| compound | symmetry | system | method | remark | result | experiment |
|---|---|---|---|---|---|---|
| CuPd₂ | I4/mmm | Zn-for-Cu substitution, 1 of 9 replaced | r2SCAN | - | substitution energy E_sub -1.2 eV | - |
| Mo₂TaW(010) surface | Immm | t_film = 11.2 Å | LDA | - | calculated E_gap 0.0 eV | - |
| Pd₃Sc₂Sn₂ | R3m | - | r2SCAN | - | mean density of states in a window of roughly ±0.2 eV centred on EF 0.635 states/eV per atom | - |
| Mg2ZrRh | I4/mmm | (100) surface, 6.4 Å film | PBEsol | - | work function 3.7 eV | - |
| Mo₂Se₃Te | R3m | - | DD-PBE0 | - | calculated largest gap near EF 0.938 eV; calculated energy gap between occupied and unoccupied states 0.938 eV | Mo2Se3Te (alloy, P63/mmc): optical gap 1.42 eV (1 layer, photoluminescence peak) |
| HfPtSi | Pnma | Mn-for-Si substitution, 1 of 8 replaced | AM05 | doubtful: it includes the strain energy of another functional's geometry | substitution energy E_sub 2.8 eV | - |
| Ag₅Ga₆Mg(010) surface | C2/m | t_film = 8.8 Å | HSE06 | - | calculated E_gap 0.0 eV | - |
| CsCdTlCl6 | P312 | neutral Cl vacancy, 27-atom cell | DD-r2SCANH | doubtful | calculated largest gap near EF 2.723 eV | - |
| F₆K₂NaSc(100) surface | I4/m | t_film = 8.9 Å | optPBE-vdW | doubtful: it includes the strain energy of another functional's geometry | surface energy γ 0.7 J/m^2 | - |
| Hf₅In | P-62m | - | MACE-MPA-0 (machine-learned potential) | - | lowest ω_opt(Γ) (< 0 if imaginary) 48.64 cm-1 | - |
| RaCd2P2 | P-3m1 | (11-20) surface, 8.8 Å film | r2SCAN+SOC | - | E_vac − E_CBM 2.9 eV | - |
| CN₄Sc₅(001) surface | I4/m | t_film = 4.5 Å | PBEsol | - | mean density of states in a window of roughly ±0.2 eV centred on EF 0.422 states/eV per atom | - |
| TiCoPdGa | F-43m | Hg substituting for Ga, 1 in 8 | r2SCAN | doubtful: the cells may be in different spin or electronic states, so their differences needn't come from the stated change | net spin magnetization integrated over the cell 14.31 μ_B | - |
| AgCuGeSe₃(010) surface | Cc | t_film = 18.1 Å | HSE06 | - | calculated E_gap 0.8 eV | - |
| Ag₅Ga₄Zn₂ | P-1 | neutral Ag vacancy (site 3 of 3), periodic cell with 33 atoms | HISS | - | mean density of states in a window of roughly ±0.4 eV centred on EF 0.226 states/eV per atom | - |
| Hf3TaRu4 | P4/mmm | - | HSE06 | - | mean density of states in a window of roughly ±0.4 eV centred on EF 0.424 states/eV per atom | - |